C18H4Cl4N4S4 (P-1), at 2 gigapascals; DD-r2SCANH (remark: doubtful: the k-mesh, or the interpolation on it, may be too coarse); computed band gap 2.07 eV
BiO2 (bismuth oxide) (I41/amd); HSE06; computed band gap 0.00 eV; vs measured: BiO2 (C2/c): band gap 2.0 eV (powder)
alpha-PbO (P4/nmm); rev-vdW-DF2; computed band gap 1.31 eV; vs measured: band gap 1.9 eV (tetragonal, indirect)
Nb-Al compound Nb2Al (I4/mmm); HSE06; computed band gap 0.00 eV; vs measured: Nb2Al (phase not stated): band gap 0 eV (metallic, no gap)
Ca2GeO4 (Ama2), on the lattice of Sr2GeO4; HLE16; computed band gap 4.73 eV
Pt2Pd3Si4 (platinum palladium silicide) (P3m1), at 2.5 gigapascals; HISS; computed band gap 0.00 eV
Rh-Pt-In-Sn compound Rh2Pt4In7Sn (Pm); LDA; computed band gap 0.00 eV
KAgF3 (potassium silver fluoride) (Pm-3m); r2SCAN+rVV10; computed band gap 0.00 eV
Hf-Rh compound Hf2Rh3 (Immm), cell parameters taken from V2Rh3; PBEsol; computed band gap 0.00 eV
Pb4ZnS5 (I4); B1WC; computed band gap 1.83 eV
MoSi3C4 (Pmm2), atomic ordering with Pm symmetry; vdW-DF2; computed band gap 0.00 eV
Mg2Zn3S5 (magnesium zinc sulfide) (Imm2), uniaxial [010] strain of +1%; HSE06; computed band gap 3.65 eV
CaPtGe2 (calcium platinum germanide) (R-3m), cell parameters taken from BaPtGe2; HSE06; computed band gap 0.00 eV
MgPbSnTe3 (magnesium lead tin telluride) (P3m1); BEEF-vdW; computed band gap 0.27 eV
alpha-O; HISS; computed band gap 5.54 eV
YCu2BiO2Se2 (Cmm2), at 15 gigapascals; r²SCAN; computed band gap 1.77 eV